Task: estimate the DFT-HSE06 result for TaWMo4 (Cmmm) (-1% biaxial strain in the (010) plane).
Answer: density of states within about 0.2 eV of the Fermi energy 0.376 states/eV per atom, ΔE vs. the undeformed cell 6.086 meV per atom and mean in-plane stress σ<sub>∥</sub> (positive = tensile) -6.210 GPa

Task: estimate the DFT-r2SCAN result for CdIn<sub>2</sub>SnO<sub>6</sub> (R-3) (remark: doubtful).
Answer: lattice contribution to the c-axis thermal conductivity at room temperature 5.762 W/mK

Task: estimate the DFT-r2SCAN result for SnPbSe4O12 (P-1) (remark: doubtful).
Answer: CBM effective mass 3.28 m_0

Task: estimate the SevenNet-0 (machine-learned potential) result for CaSc<sub>2</sub>HfO<sub>6</sub> (R-3).
Answer: formation energy -3.44 eV/atom

Task: estimate the BEEF-vdW result for TaTe<sub>4</sub> (P4/mcc).
Answer: atomic volume 30.8 A^3/atom
Experimentally, TaTe4 (P4cc) has a volume of 28.89 Å³/atom (diffraction).

Task: estimate the DFT-r2SCAN result for ZrAuCu<sub>4</sub> (F-43m).
Answer: formation energy -0.29 eV/atom

Q: What does vdW-DF3-opt1 give for Ta3NbW4 (P4/mmm)?
A: The atomic volume is 16.6 A^3/atom.

Q: What does DFT-HSE06 give for Cd4MgS4Se (R3m)?
A: The calculated band gap is 1.85 eV.

Task: estimate the DFT-HSE06 result for Ca<sub>4</sub>PCl<sub>5</sub> (C2/m) (+2% uniaxial strain parallel to [100]).
Answer: calculated band gap 2.83 eV

Task: estimate the DFT-r2SCAN result for SrCaO4 (C2).
Answer: frequency of the lowest Γ-point optical mode (negative values denote imaginary frequencies) 132.0 cm⁻¹, relative permittivity ε<sub>r</sub> (electronic contribution, averaged over directions) 3.137 and orientationally averaged refractive index in the long-wavelength limit 1.771

Task: estimate the DFT-HSE06 result for SrCa<sub>2</sub>Ga<sub>3</sub> (P4/mmm) (remark: doubtful).
Answer: density of states within about 0.2 eV of the Fermi energy 0.441 states/eV per atom

Q: What does OFR2 give for Hf2Nb2N3 (Imm2)?
A: The calculated band gap is 0.00 eV.

Q: What does DFT-r2SCAN give for ZrSnO4 (C2/c)?
A: The frequency of the lowest Γ-point optical mode (negative values denote imaginary frequencies) is 135.4 cm⁻¹, the lattice thermal conductivity at room temperature, averaged over x, y and z is 6.714 W/mK and the orientation-averaged phonon thermal conductivity at room temperature for isotopically pure material is 6.767 W/mK.

Q: What does DFT-r2SCAN give for BaAg<sub>2</sub>TiF<sub>8</sub> (P2/m) (at 8 gigapascals)?
A: The atomic volume is 13.5 A^3/atom.

Q: What does DFT-PBEsol give for ZnGa2SnAs4 (I-42m) (on the lattice of CdGa2SnAs4)?
A: The calculated band gap is 0.00 eV.

Q: What does DFT-PBEsol give for NaAlSnTeSe<sub>3</sub> (P1)?
A: The CBM effective mass is 0.60 m_0.

Q: What does DFT-r2SCAN give for KNa<sub>2</sub>VO<sub>4</sub> (I-42m) (at 5 gigapascals)?
A: The atomic volume is 13.6 A^3/atom.

Task: estimate the DFT-PBEsol result for PdAuIn2 (P4/mmm) (at 10 GPa).
Answer: density of states within about 0.2 eV of the Fermi energy 0.237 states/eV per atom and ⟨v<sub>F</sub>⟩ 11.49 10⁵ m/s

Q: What does DFT-r2SCAN give for Pb<sub>3</sub>Se<sub>4</sub> (Pbam)?
A: The frequency of the lowest Γ-point optical mode (negative values denote imaginary frequencies) is 17.12 cm⁻¹.

Task: estimate the DFT (LDA) result for Pd<sub>2</sub>AuAgSn (P3m1) (keeping the Pd<sub>2</sub>AuInSn lattice).
Answer: density of states within about 0.2 eV of the Fermi energy 0.451 states/eV per atom

Q: What does r²SCAN+rVV10 give for Sn<sub>2</sub>Sb<sub>2</sub>Te<sub>5</sub> (P-3m1)?
A: The formation energy is -0.20 eV/atom.

Q: What does DFT-PBEsol give for WNbCSn (P-6m2)?
A: The frequency of the lowest Γ-point optical mode (negative values denote imaginary frequencies) is 46.48 cm⁻¹, the basal-plane resistivity due to electron-phonon scattering at room temperature is 30.59 uOhm cm, the phonon-limited electrical resistivity ρ<sub>c</sub> at room temperature is 55.04 uOhm cm, the electron-phonon coupling strength λ is 0.801 and the mean free path l<sub>e</sub> of conduction electrons at room temperature is 3.129 nm.

Q: What does DFT-r2SCAN give for LiO (P-6m2)?
A: The atomic volume is 8.2 A^3/atom.
When LiO (P63/mmc) is measured, the volume is 8.37 Å³/atom (diffraction).

Q: What does PBEsol+DMFT give for CuAl2-type Ta<sub>2</sub>Ni?
A: The largest lasting magnetic moment of any d shell in the paramagnetic regime is 0.032 μB, the max. d-shell μ<sub>inst</sub> is 1.083 μB and the mass enhancement m*/m is 1.052.

Q: What does r²SCAN+D3(BJ) give for CO<sub>2</sub> (P4<sub>2</sub>/mnm) (at 6 gigapascals)?
A: The atomic volume is 10.7 A^3/atom.
Experiment gives CO2 (Pa-3) at ambient pressure a volume of 14.82 Å³/atom (150 K, diffraction).

Task: estimate the r²SCAN-L result for Cu<sub>2</sub>Al<sub>3</sub> (P-3m1).
Answer: density of states within about 0.2 eV of the Fermi energy 0.233 states/eV per atom

Task: estimate the DFT-r2SCAN result for ordered Lu<sub>2</sub>TiMg<sub>0.5</sub>Zn<sub>0.5</sub>N (I4/mmm).
Answer: density 8.387 g/cc, mean nearest-neighbor separation 2.388 angstrom, a-axis length 6.603 angstrom, lattice parameter c 8.295 angstrom and avg. NN distance at the Lu site (2 neighbors) 2.335 angstrom

Q: What does LDA+SOC give for Cs<sub>2</sub>NaNbSe<sub>4</sub> (I-42m)?
A: The calculated direct band gap is 1.595 eV.

Task: estimate the DFT-PBEsol result for Cr<sub>4</sub>Ru (I4/m) (under biaxial strain of -1% in the (001) plane) (remark: without LO-TO splitting).
Answer: highest phonon wavenumber at q = 0 (without LO–TO splitting) 320 cm⁻¹

Q: What does DFT-r2SCAN give for TiTaB2 (Amm2)?
A: The electron-phonon coupling strength λ is 0.307 and the mean free path l<sub>e</sub> of conduction electrons at room temperature is 9.710 nm.

Q: What does DFT-HSE06 give for ordered Hg<sub>0.2</sub>Zn<sub>0.8</sub>Te (I-4m2) (+2.4% [100]/[001] shear strain)?
A: The mean nearest-neighbor separation is 2.674 angstrom, the minimum distance from Te to its nearest neighbors is 2.652 angstrom and the d<sub>max</sub> from Te to its first coordination shell is 2.819 angstrom.

Task: estimate the DFT-HSE06 result for Li<sub>2</sub>ScBS<sub>4</sub> (I-4) (keeping the Li<sub>2</sub>AlBS<sub>4</sub> lattice) (remark: without LO-TO splitting).
Answer: highest phonon wavenumber at q = 0 (without LO–TO splitting) 663 cm⁻¹